## NiSr₂O₃Cl, (100) film, roughly 8 angstroms thick
optPBE-vdW results
remark: doubtful: so small a gap may close between the k-points
theoretical band gap: 0.0 eV

## AlB₃N₄ (R3m)
r2SCAN+D4 results
theoretical widest gap near the Fermi level: 3.578 eV
theoretical gap between filled and empty levels: 3.578 eV

## NiCu7Zn4 (P-1), Au substituting for Cu (next to 7 Cu, 2 Ni and 3 Zn), 1 in 14
HSE06 results
density of states within about 0.4 eV of the Fermi level: 0.246 states/eV per atom

## TaSrF₇ (P2₁/m), Se replacing F (site 3 of 5), 1 out of 28
r2SCAN+D3(BJ) results
net spin moment of the cell: 1 μB
largest spin moment on one atom: 0.658 μB

## NaPS₃ (P2₁/m), Se replacing S (site 1 of 5), 1 out of 24
HSE06 results
lattice constant a: 6.868 Å
lattice constant b: 8.048 Å
lattice constant c: 9.149 Å
mean distance from the doped site to its nearest neighbour: 2.140 Å
change in volume per atom: 0.003 %

## SbNSe (P21/c)
LDA results
remark: doubtful
mean electron mass: 0.60 electron masses

## Co2PdNi (P-6m2), (11-20) surface, 5.1 Å film
PBEsol results
mean distance to the nearest neighbour: 2.385 Å
distance between the film's outermost nuclei: 4.210 Å
shortest distance between two atoms: 2.323 Å

## Sn2TeS6 (P-31m), sheet, 2 layers
revTPSS results
electron affinity: 4.9 eV

## AgCa₂LiCl₆ (R3), neutral Ca monovacancy (site 2 of 2), simulation box of 30 atoms
LDA results
largest spin moment on one atom: 0.000 μB

## TiZr₄HfN₆ (P3m1), neutral Zr monovacancy (site 2 of 4), simulation box of 36 atoms
HISS+SOC results
density of states within about 0.4 eV of the Fermi level: 0.253 states/eV per atom

## Ga2BP3 (P3m1), neutral B vacancy (site 2 of 2), 48-atom cell
DD-r2SCANH results
largest spin moment on one atom: 0.139 μB

## Rb3FeO3 (C2/m), N substituting for O (5-fold site), 1 in 12
PBEsol results
substitution energy: 3.3 eV

## cubic dititanium carbide, P replacing C, dopant: P, 25%
HSEsol results
density of states within about 0.4 eV of the Fermi level: 0.500 states/eV per atom

## Sc8Pt4Cu2ZnCd (P2/m)
PBEsol results
volume: 18 Å³ per atom

## Mg3BN3 (P4/mmm), (110) surface, 8.7 Å film
BLYP results
electron affinity: 2.9 eV

## Y3GaO (Cmcm)
PBEsol results
density of states within about 0.4 eV of the Fermi level: 0.738 states/eV per atom

## Co2Ni2Cu (P-3m1)
PBEsol results
net moment: 0.9 μB per atom

## Y₆SbP₂Se₃ (P1̄), Br replacing P, 1 out of 6
PBEsol results
substitution energy: 1.2 eV

## indium monotelluride (Fm3̄m), Ge replacing In, 1 out of 16
PBEsol results
density of states within about 0.4 eV of the Fermi level: 0.420 states/eV per atom

## MgZrIrCo (F-43m), Pt substituting for Co, 1 in 8
LDA results
remark: doubtful
net spin moment of the cell: 0.013 μB

## magnesium silicide (Fm3̄m), (111) surface, film 3.7 angstroms in thickness
r²SCAN results
electron affinity: 2.5 eV

## NiCoRhIr (R3m), (112̄0) surface, film 7.9 angstroms in thickness
r²SCAN results
density of states within about 0.2 eV of the Fermi level: 1.122 states/eV per atom
spin polarisation near the Fermi level: -15.23 %
largest spin moment on one atom: 2.244 μB

## SrNbNO2 (P4mm), La substituting for Sr, 1 in 8
r2SCAN+SOC results
theoretical widest gap near the Fermi level: 1.864 eV
theoretical gap between filled and empty levels: 0.000 eV
observed: undoped SrNbNO2 (alloy, I4/mcm): band gap 1.9 eV (optical absorption edge)

## In₃B₃P₅As (P3m1), Si replacing B (next to 3 As and 1 P), 1 out of 9
r²SCAN results
lattice constant a: 3.735 Å
lattice constant c: 18.96 Å
mean distance from the doped site to its 4 nearest neighbours: 2.431 Å
change in volume per atom: 2.578 %

## AuSrAs (P6̄m2)
r²SCAN results
density of states within about 0.2 eV of the Fermi level: 0.199 states/eV per atom
mean Fermi velocity: 3.795 10⁵ m/s

## Fe₂ErB₂ (I4/mmm), (100) surface, film 3.6 angstroms in thickness
PBEsol+SOC results
net moment: 1.2 μB per atom

## GaRu₃Ti₂ (P4/mmm)
r²SCAN results
lattice constant a: 3.059 Å
lattice constant c: 9.038 Å
density: 9.204 g/cm³
mean distance to the nearest neighbour: 2.627 Å
shortest distance between two atoms: 2.617 Å

## MnPd₂Te₄ (I4₁/amd), Sb replacing Te, 1 out of 16
HSE06 results
remark: doubtful: it includes the strain energy of another functional's geometry
substitution energy: 0.1 eV

## Ga₅Co₂Sr (Immm), (100) surface, film 7.9 angstroms in thickness
r²SCAN results
mean distance to the nearest neighbour: 2.443 Å
distance between the film's outermost nuclei: 6.255 Å
shortest distance between two atoms: 2.252 Å

## Ga₄CuPt₃Ca₂ (P4̄m2), Au replacing Cu, 1 out of 4
SOGGA results
remark: doubtful: it includes the strain energy of another functional's geometry
substitution energy: -0.5 eV

## AgPd₂Sb (Fm3̄m), (110) surface, film 11.4 angstroms in thickness
LDA results
density of states within about 0.2 eV of the Fermi level: 0.525 states/eV per atom

## YTaGe (P4/nmm)
PBEsol results
density of states within about 0.2 eV of the Fermi level: 0.989 states/eV per atom